According to r²SCAN+rVV10, emplectite BiCuS2 has a ΔE_f of -0.37 eV per atom. Experimentally, BiCuS2 (Pnma) has a formation enthalpy of -138.2 kJ/mol (298 K, EMF).

At the r²SCAN+rVV10 level, alpha-beryllium chloride (Ibam) shows an atomic volume of 21.7 Å^3/atom. Measurements on it find a volume of 22.58 Å³/atom (diffraction).

According to r2SCAN, KZnH3 (R3m) has an atomic volume of 15.3 Å^3/atom.

According to r²SCAN+rVV10, averaged at 300 K, cubic potassium tantalate has an avg. m_h* of 1.995 m0.

At the HSE06 level, cubic FeSeS (P2_13) shows a calculated direct gap E_g^dir of 1.84 eV.

According to r2SCAN, rhombohedral sodium bismuth sulfide (NaBiS2) (R-3m) has an atomic volume of 24.0 Å^3/atom.

At the PBEsol level, perovskite SrPdH3 shows an ω_ln of 67.1 meV and a product λ⟨ω²⟩ of EPC constant and mean square phonon frequency of 2221 meV².

According to r2SCAN, orthorhombic CaSnI4 (Pmma) has an energy separation to the next band at the valence band maximum of 0.37 eV, a closest approach in energy of the next band to the lowest conduction band in the vicinity of the CBM of 1.34 eV, a minimum splitting between the top two valence bands near the VBM of 0.25 eV and an avg. in-plane m_h* from r2SCAN of 0.49 m0.

According to HSE06, AlOBr (Iba2) has a calculated direct gap E_g^dir of 4.39 eV.

According to r2SCAN, monoclinic sodium tetrafluoroberyllate (Na2BeF4) (P2_1/c) has a calculated direct gap E_g^dir of 7.80 eV.

According to r²SCAN+D4, monoclinic Sb(SeO3)F (P2_1/m) has an atomic volume of 16.5 Å^3/atom.

According to r²SCAN+rVV10, orthorhombic Na2CaHg (Pmmn) has a net spin moment of 0.00 μ_B/atom.

According to r²SCAN+rVV10, orthorhombic Mg4Te3S (Pmm2) has a net spin moment of 0.00 μ_B/atom.

At the r2SCAN level, tetragonal ScRh2Sb (I4/mmm) shows a net spin moment of 0.00 μ_B/atom.

At the r2SCAN level, hexagonal LuPdAl (P-62m) shows an atomic volume of 18.9 Å^3/atom.

According to r2SCAN, KAg3O2 (Ibam) has a density of 6.03 g/cm^3, an energy above the lowest-energy combination of other phases of 16 meV/atom and a cohesive energy of 3.03 eV per atom.

At the r2SCAN level, trigonal Cs2Li3MgAs2 (P3m1) shows an atomic volume of 32.5 Å^3/atom.

According to r2SCAN, hexagonal La5Y (P6_3/mmc) has a density of 5.98 g/cm^3 and a cohesive energy of 3.94 eV per atom.

At the r²SCAN+rVV10 level, trigonal GaTeBr (P3m1) shows a ΔE_f of -0.65 eV per atom.

At the r²SCAN+D4 level, VClOF6 (Pm) shows a ΔE_f of -1.91 eV per atom.

According to PBEsol, trigonal GaAlB (P-3m1) has an ω_ln of 13.5 meV, an intrinsic London penetration depth of 28 nm, an intrinsic coherence length ξ_0 of 268 nm, a relative spread of the superconducting gap Δ_k across the Fermi surface of 59 % and a product λ⟨ω²⟩ of EPC constant and mean square phonon frequency of 523 meV².

According to r²SCAN, averaged at 300 K, Li2MnN2 (P-3m1) has an avg. m_h* of 3.33 m0.

At the PBEsol level, Th3Be2Si3H (P-62m) shows a ρ_ph(300 K) along the most conductive axis of 56.23 uOhm cm, an electrical resistivity anisotropy ratio (max/min) of 1.82, an electron-phonon resistivity at 77 K in the Ziman approximation of 7.71 uOhm cm, a relative temperature coefficient of the electron-phonon resistivity, d(ln ρ)/dT, at 300 K of 0.399 % per K, a τ_Drude(300 K) of 14.1 fs and a plasma frequency (PBEsol) of 2.29 eV.

At the r2SCAN level, hexagonal YAuSi (P-6m2) shows a minimum over directions of the r2SCAN phonon-limited resistivity ρ at 300 K of 29.58 uOhm cm, a resistivity anisotropy ρ_max/ρ_min (r2SCAN) of 1.28, a ρ_ph(77 K) from Ziman's formula with r2SCAN of 5.62 uOhm cm, a temperature coefficient of the phonon-limited resistivity at 300 K in r2SCAN of 0.359 % per K, a r2SCAN Drude scattering time τ at 300 K of 7.4 fs and a plasma energy ħω_p (r2SCAN) of 4.56 eV.

According to the learned potential PET-MAD, at its own relaxed structure and not DFT's, tetragonal LaAu3In4 (P4/mmm) has a MLIP-relaxed volume of 23.77 Å^3/atom, a MLFF-predicted E_form after MLFF relaxation of -0.526 eV per atom and a ΔE_MLIP vs. competing phases (all phases MLIP-relaxed) of 9 meV/atom.

According to HSE06, CsAgZrTe3 (Cmcm) has a calculated direct gap E_g^dir of 0.32 eV.

According to r2SCAN, monoclinic CsSb2F7 (C2) has an atomic volume of 20.0 Å^3/atom. Measurements on CsSb2F7 (C2/c) find a volume of 18.58 Å³/atom (diffraction).

According to r²SCAN+rVV10, PrOF (R-3m) has a ΔE_f of -4.12 eV per atom.

According to r²SCAN+D4 with independent particles and r²SCAN+D4's gap, monoclinic antimony sulfoiodide (SbSI) (C2/m) (gap: own, wavelength: 589, thickness: 500) has a high-frequency dielectric constant ε_∞ in the independent-particle approximation of 9.85. In the lab, SbSI (phase not stated) shows an electronic permittivity of 10 (along c, 295 K).

At the HSE06 level, CuP2 (P21/c) shows a calculated band gap of 1.53 eV. In the lab, CuP2 (P21/c) shows a band gap of 1.51 eV (optical absorption edge at room temperature).

At the r2SCAN level, hexagonal Zr5Sb3 (P6_3/mcm) shows a net spin moment of 0.17 μ_B/atom.

According to r²SCAN+rVV10, InAl2N3 (Cmc21) has a m_h* along the heaviest direction of 2.92 m0, an energy separation to the next band at the valence band maximum of 0.06 eV, a closest approach in energy of the next band to the lowest conduction band in the vicinity of the CBM of 2.30 eV and a minimum splitting between the top two valence bands near the VBM of 0.00 eV.